Computed values

With TM, we obtain for Cr1 Hg1 O2 in No. 166 (constrained to the CrZnO₂ lattice) a magnetization M of 0.6 μB/atom.
Calculations on Co8 Mo1 Ti2 W1 in No. 156 with AM05 yield a density of states within about 0.4 eV of the Fermi energy of 1.443 states/eV per atom, a spin polarization ratio near the Fermi energy of -11.92 % and a largest local spin magnetic moment μ_spin of 0.815 Bohr magnetons.
Calculations on Nb2Ru5Ir in Pmmm with r2SCAN yield a formation energy per atom of -0.3 eV atom⁻¹.
Calculations on 1T-TiS₂ in No. 164 (uniaxially strained by +1% along [0001]) with rev-vdW-DF2 yield a V/N of 19 Å³ per atom. When unstrained TiS2 (P-3m1) is measured, the volume is 19.14 Å³/atom (diffraction).
With MS-B86bl, we obtain for MoAlGe in I4mm a formation energy per atom of -0.2 eV atom⁻¹.
With PBEsol, we obtain for GaAl4As4Sb in I-4m2 a formation energy per atom of -0.3 eV atom⁻¹.
With MS2, we obtain for C1 N2 Nb2 Ta1 in No. 156 a density of states within about 0.2 eV of the Fermi energy of 0.405 states/eV per atom.
Calculations on Al2 O5 Zr1 in No. 63 with r2SCAN yield a V/N of 11 Å³ per atom.
Calculations on S5 Te1 Zr3 in No. 156 with LDA (remark: doubtful: it includes the strain energy of another functional's geometry) yield a formation energy per atom of -1.6 eV atom⁻¹.
With r2SCAN, we obtain for Ag1 Au3 Hg4 S4 in No. 2 a V/N of 25 Å³ per atom.
Calculations on F6 K1 Mn1 V1 in No. 149 (-2% isotropic strain within the (0001) plane) with HSE06 yield a V/N of 16 Å³ per atom.
With LAK, we obtain for As2 Be1 in No. 15 (+1.6% isotropic strain within the (001) plane) a calculated bandgap energy of 0.9 eV.
Calculations on Ag1 Ga2 Mn1 Te4 in No. 121 with PET-OMat-S (machine-learned potential) yield a formation energy per atom of -0.2 eV atom⁻¹.
With r²SCAN+D3(BJ), we obtain for C32H34N2O2Se2 in P-1 a formation energy per atom of -0.1 eV atom⁻¹.
With GFN1-xTB (tight binding), we obtain for Pb4 Se2 Sn1 Te3 in No. 166 (+2.25% isotropic strain within the (0001) plane) a V/N of 28 Å³ per atom.
With r2SCAN, we obtain for wolframite-type MnMoO₄ in No. 13 (biaxially strained by -2.25% in the (001) plane, cell otherwise fixed) a magnetization M of 0.8 μB/atom.